{"compound": "monoclinic Al₂Cu₂Pt", "space_group": "C2/m", "method": "EAM (force field)", "cell volume per atom [Å³/atom]": 13.8}
{"compound": "CsCl-type HgLa", "space_group": "Pm-3m", "system": "V_Hg (q = 0) defect, supercell of 32 atoms", "method": "PBE+D3(BJ)", "remark": "doubtful", "mean density of states in a window of roughly ±0.4 eV centred on EF [states/eV per atom]": 1.196}
{"compound": "monoclinic CCr₂NNb₂(010) surface", "space_group": "P2₁/m", "system": "slab thickness = 9.1 Å", "method": "r²SCAN", "mean density of states in a window of roughly ±0.2 eV centred on EF [states/eV per atom]": 0.628}
{"compound": "rhombohedral C₂NbSi", "space_group": "R3m", "system": "Al_Si defect, 1 out of 7", "method": "PBEsol", "mean density of states in a window of roughly ±0.4 eV centred on EF [states/eV per atom]": 0.376}
{"compound": "SiO2", "space_group": "R32", "system": "(10-10) surface, 9.3 Å film", "method": "HSE06@PBE", "E_vac − E_CBM [eV]": 3.66, "measured": "SiO2 (amorphous): electron affinity = 0.9 eV (300 K, approximate)"}
{"compound": "AlAs", "space_group": "I-4m2", "method": "PET-OMat-S (machine-learned potential)", "cell volume per atom [Å³/atom]": 23.6, "measured": "AlAs (F-43m): volume = 22.67 Å³/atom (diffraction)"}
{"compound": "cubic Cs₂F₆Si", "space_group": "Fm-3m", "method": "r²SCAN", "a [Å]": 8.866, "measured": "a = 8.864 Å (single crystal, 200 K, single-crystal X-ray diffraction)"}
{"compound": "NaSnN", "space_group": "P63mc", "system": "(11-20) surface, 8.3 Å film", "method": "HSE06", "theoretical Eg^dir [eV]": 1.176}
{"compound": "tetragonal IKO₄(001) surface", "space_group": "I4₁/a", "system": "slab thickness = 6.5 Å", "method": "PBE", "E_surf [J/m²]": 0.13}
{"compound": "NiGe", "system": "(001) film, about 12 Å thick", "method": "r²SCAN", "vacuum work function [eV]": 4.48}
{"compound": "B2NP", "space_group": "R3m", "system": "(11-20) surface, 7.2 Å film", "method": "PET-OMat-S (machine-learned potential)", "E_surf [J/m²]": 0.51}
{"compound": "trigonal MoN₂V", "space_group": "P-3m1", "system": "Nᵢ (q = 0) defect, 36-atom host supercell, chemical potentials taken from the elemental phases", "method": "PET-OMAD-S (machine-learned potential)", "energy of formation [eV]": 3.02}
{"compound": "orthorhombic ordered NiGe₀.₅Si₀.₅(100) surface", "space_group": "Pmn2₁", "system": "slab thickness = 6.7 Å", "method": "PBEsol", "E_surf [J/m²]": 1.90}
{"compound": "monoclinic ordered In₀.₅Al₀.₅P₀.₅Sb₀.₅", "space_group": "Pm", "method": "PBE", "formation energy [eV atom⁻¹]": -0.20}
{"compound": "wurtzite CSi(10-10) surface", "system": "10.7 Å slab, dangling bonds saturated with H", "method": "PBE", "nucleus-to-nucleus film thickness excluding hydrogen atoms [Å]": 8.876, "minimum pair distance r_min (H atoms omitted) [Å]": 1.881}
{"compound": "MgCdZnS3", "space_group": "P3m1", "method": "HSE06@PBE", "theoretical largest spacing between adjacent energy levels near the Fermi level [eV]": 2.587, "theoretical HOMO-LUMO gap [eV]": 2.587}
{"compound": "rhombohedral CdGaInO₄", "space_group": "R3m", "system": "V_O (q = 0) defect (next to 3 Ga), supercell of 28 atoms", "method": "PBE", "theoretical largest spacing between adjacent energy levels near the Fermi level [eV]": 0.224, "theoretical HOMO-LUMO gap [eV]": 0.124}
{"compound": "CsGaS₂-mC16", "space_group": "C2/c", "system": "V_S (q = 0) defect, 32-atom host supercell, chemical potentials taken from the elemental phases", "method": "MACE-MPA-0 (machine-learned potential)", "energy of formation [eV]": 2.42}
{"compound": "NiAs-type MgTe", "space_group": "P63/mmc", "method": "PBE", "cell volume per atom [Å³/atom]": 26.7, "measured": "MgTe (P63mc): volume = 33.00 Å³/atom (diffraction)"}
{"compound": "rhombohedral HfO₃Sn", "space_group": "R-3", "method": "r2SCAN+rVV10", "cell volume per atom [Å³/atom]": 16.9}
{"compound": "cubic ordered IrAl₀.₂₅Ga₀.₇₅", "space_group": "Im-3m", "method": "PET-OMAD-S (machine-learned potential)", "bulk elastic modulus [GPa]": 223}
{"compound": "orthorhombic ordered Zr₀.₅Ti₀.₅O₂", "space_group": "Pmc2₁", "system": "P_O defect (next to 2 Zr), doped with 6.25% phosphorus", "method": "PBEsol", "theoretical HOMO-LUMO gap [eV]": 0.644}
{"compound": "monoclinic ordered Sn₀.₅GeSi₁.₅N₄", "space_group": "Pm", "system": "In_Si defect (site 3 of 3), doped with 11.1% indium", "method": "B3LYP", "remark": "doubtful: the step to a band edge, which was taken from another method's bands, may not hold here", "theoretical HOMO-LUMO gap [eV]": 0.646}
{"compound": "trigonal ordered Ga₀.₅Al₀.₅As₀.₅Sb₀.₅(11-20) surface", "space_group": "P3m1", "system": "slab thickness = 6.3 Å", "method": "HSE06", "theoretical E_gap [eV]": 1.18}
{"compound": "In2Al3P4As", "space_group": "Imm2", "system": "(100) surface, 8.0 Å film", "method": "PBE", "E_vac − E_CBM [eV]": 4.27}
{"compound": "rhombohedral Al₂NP", "space_group": "R3m", "method": "PBEsol", "a [Å]": 3.446, "length of lattice vector c [Å]": 17.43, "density [g cm⁻³]": 2.749, "⟨dNN⟩ [Å]": 2.027, "minimum atomic pair distance r_min [Å]": 1.901}
{"compound": "cubic O₃SZn₄", "space_group": "P-43m", "method": "BLYP", "remark": "doubtful: the differences between the cells may be largely numerical noise or rounding", "polycrystalline shear modulus in the Voigt-Reuss-Hill approximation [GPa]": 33.88, "Hill Young's modulus EH [GPa]": 90.19}
{"compound": "monoclinic ordered In₀.₃₇₅Al₀.₆₂₅P", "space_group": "Cm", "system": "Se_P defect (site 8 of 8), 1 out of 16", "method": "PET-OMat-S (machine-learned potential)", "substitution energy E_sub [eV]": -0.06}
{"compound": "spinel S₄Sc₂Zn", "method": "PBE", "a [Å]": 10.54, "measured": "a = 10.483 Å (spinel)"}
{"compound": "SeTeZr", "system": "2D form", "method": "PBEsol", "⟨dNN⟩ [Å]": 2.744, "thickness excluding van der Waals radii [Å]": 3.747, "a [Å]": 3.775, "cell length b [Å]": 6.614, "average distance from Se to its 3 nearest neighbors [Å]": 2.676, "average distance from Te to its 3 nearest neighbors [Å]": 2.884}
{"compound": "vacancy-ordered double perovskite Cs2SnCl6", "space_group": "Fm-3m", "system": "(111) surface, 6.2 Å film", "method": "HSE06@PBE", "theoretical Eg^dir [eV]": 4.370, "measured": "bulk Cs2SnCl6 (vacancy-ordered double perovskite, Fm-3m): band gap = 3.9 eV"}
{"compound": "trigonal AlGaInN₃", "space_group": "P3m1", "method": "PET-OMAD-S (machine-learned potential)", "C44 [GPa]": 64.64, "Poisson's ratio (Voigt–Reuss–Hill average)": 0.294, "hardness (Vickers, empirical estimate) [GPa]": 11.85, "polycrystalline longitudinal sound velocity [km/s]": 6.895, "isotropic aggregate VS [km/s]": 3.723, "Debye temperature from elastic constants [K]": 534.5}